First-principles data

1. ScNbGa (space group P4/nmm): GGA-PBEsol volume 19 Å³/atom
2. CaAgCuSi2 (space group I-4m2), at 6 GPa: DFT-LDA volume 16 Å³/atom
3. Hf3SnO8 (space group I-42m), +2.4% biaxial strain in the (001) plane: r²SCAN+D3(BJ)-ATM volume 12 Å³/atom
4. ordered Ba0.75Ca0.25 (space group Fm-3m): HSE volume 60 Å³/atom
5. In5NP3As (space group Imm2): SevenNet-l3i5 (machine-learned potential) volume 24 Å³/atom
6. MgZnTe2 (space group P-4m2), 1 + 1 superlattice: r²SCAN volume 31 Å³/atom
7. rock-salt GaN (space group Fm-3m), -1% biaxial strain in the (111) plane: r²SCAN volume 9 Å³/atom; vs experiment: unstrained GaN (P63mc): volume 11.52 Å³/atom (diffraction)
8. Ta2BeNb3 (space group R-3m): HSE volume 17 Å³/atom
9. beta-GaSe (space group P63/mmc), +1.5% uniaxial strain along [1-100]: HSE06+D3 volume 25 Å³/atom; vs experiment: unstrained GaSe (P63/mmc): volume 24.13 Å³/atom (diffraction)
10. RbMgSb (space group P4/nmm): PET-MAD-S 1.6 (machine-learned potential) volume 34 Å³/atom
11. LaIr2B2N (space group I4/mmm), +1.6% uniaxial strain along [001]: SCAN+rVV10 volume 13 Å³/atom
12. MgZr2Rh (space group P4mm), at 6 GPa: HSE volume 19 Å³/atom